Calculated properties

Crystal & Symmetry & System & lab value & Theory & Volume [Å^3/atom] \\
\hline
cubic LiLuNiSn & No. 216 & +1% biaxial strain in the (001) plane & - & OFR2 & 16.5 \\
orthorhombic Sr2Pd3 & No. 71 & - & - & DFT-HSE06 & 23.7 \\
rhombohedral Ti2CGe & No. 160 & - & - & r2SCAN+SOC & 13.3 \\
tetragonal ZrWCoSi2 & No. 119 & -1.5% biaxial strain in the (110) plane & - & DFT-PBEsol & 14.7 \\
tetragonal ZrIn2Ga & No. 139 & at 1 GPa & - & DFT (LDA) & 19.4 \\
trigonal Cd3Hg3S4Te2 & No. 156 & - & - & PET-OMat-S (machine-learned potential) & 29.7 \\
hexagonal rubidium hydride & No. 194 & - & RbH (Fm-3m): volume = 27.50 Å³/atom (diffraction) & DFT-r2SCAN & 26.6 \\
tetragonal MgScNO & No. 123 & at 10 GPa & - & DFT (LDA) & 9.7 \\
orthorhombic B5N3P2 & No. 44 & - & - & DFT-PBEsol & 7.9 \\
monoclinic C2H3CuClN & No. 11 & - & - & HSE06+D3(BJ) & 12.7 \\
wurtzite ZnSe & P63mc & +1% uniaxial strain along [11-20] & unstrained ZnSe (P63mc): volume = 22.39 Å³/atom (diffraction) & DFT-PBEsol & 22.5 \\
orthorhombic Fe2Co2NiPt3 & No. 69 & - & - & DFT-PBEsol & 12.6 \\
orthorhombic MgMnPt2 & No. 47 & at 3 GPa & - & DFT-HSE06 & 15.1 \\
trigonal MoSiC2 & No. 156 & - & - & MACE-MPA-0 (machine-learned potential) & 11.5 \\
Nb4W2Mo3 & P-3m1 & - & - & DFT-r2SCAN & 16.6 \\
Rb2NaGaI4 & P2/m & - & - & r2SCAN+SOC & 42.4 \\